Simulation summary

Li₂In₂GeSe₆ in Cc, monoclinic, on the r2SCAN+rVV10 structure / LC-ωPBE / calculated band gap: 6.75 eV [observed: band gap = 2.3 eV (powder)]